PBEsol gives zinc-blende indium nitride (+3% axial strain along [110] at fixed cross-section) a calculated band gap of 0.00 eV. As measured, unstrained InN (zincblende, F-43m) has a band gap of 0.61 eV (direct).
PBE+D3(BJ) gives W4SSe7 [P3m1] (-2% biaxial strain in the (0001) plane) a calculated band gap of 0.77 eV.
LDA predicts that TiNbC2 [#123] has a calculated band gap of 0.00 eV.
PBEsol gives CoNi3Si8 [#123] ([110]–[001] shear strain: +2.25%) a calculated band gap of 0.00 eV.
HSE06@PBE predicts that hexagonal La2O2S [P-3m1] (+2.4% uniaxial strain along [0001]) has a calculated band gap of 4.35 eV.
HSE06 predicts that orthorhombic iron(II) disulfide ((001)-plane biaxial strain: -1.5%) has a calculated band gap of 2.18 eV.
GLLB-SC predicts that HfZr2O6 [P-3m1] (at 4 GPa) has a calculated band gap of 6.38 eV.
LDA gives hafnium disilicide [#225] a calculated band gap of 0.00 eV. In the lab, HfSi2 (Cmcm) shows a band gap of 0 eV (metallic, no gap).
optB88-vdW predicts that WSiC2 [#186] (uniaxially strained by -1.5% along [11-20]) has a calculated band gap of 0.00 eV.
GLLB-SC predicts that a freestanding sheet of aluminium chloride has a calculated band gap of 9.21 eV.
PBEsol predicts that layered LiNiO2 [R-3m] (+3.6% biaxial strain in the (0001) plane) has a calculated band gap of 0.00 eV. Experiment gives unstrained LiNiO2 (R-3m) a band gap of 0.4 eV (powder).
PBEsol predicts that TaW2O8 [#38] (uniaxially strained by +1.6% along [010]) has a calculated band gap of 0.00 eV.
HSE06 predicts that CrAl3O6 [#146] has a calculated band gap of 5.36 eV.
HSEsol gives Ag2ZnSnTe4 [I-42m] a calculated band gap of 0.27 eV.
PBE gives 1H-CaAlSi ((0001)-plane biaxial strain: +0.5%) a calculated band gap of 0.00 eV. In experiments on unstrained CaAlSi (P-6m2), the band gap is 0 eV (a metal, no gap).
r2SCAN predicts that W3MoGeSi7 [#8] (+2.4% (001) biaxial strain, out-of-plane dimension fixed) has a calculated band gap of 0.00 eV.
PBE gives HfNb5CN5 [P3m1] a calculated band gap of 0.00 eV.
PBEsol predicts that WMoNi5Ir [#38] (lattice parameters set to WMoRu5Ir values) has a calculated band gap of 0.00 eV.
GW (G0W0 from PBE) predicts that ordered Sc0.5In0.5N [#156] (lattice parameters set to ScGaN2 values) has a calculated band gap of 2.81 eV.
PBEsol predicts that Ba2SrTi3O9 [#25] ([100]–[001] shear strain: +4.5%) (remark: doubtful: the cells may differ in a second way, such as a distortion that only some of them made, so their differences needn't come from the stated change) has a calculated band gap of 1.98 eV.
SCAN gives BiGa3Al2N6 [#156] a calculated band gap of 0.00 eV.
HSE06 gives tetragonal Ruddlesden-Popper Sr3Hf2O7 [#139] a calculated band gap of 5.27 eV.
GW (G0W0 from PBE) predicts that SnPtS4 [#164] has a calculated band gap of 1.29 eV.
GW (G0W0 from PBE) gives Sn2Ge2SeTe3 [Pm] (+1% biaxial strain in the (001) plane) a calculated band gap of 0.73 eV.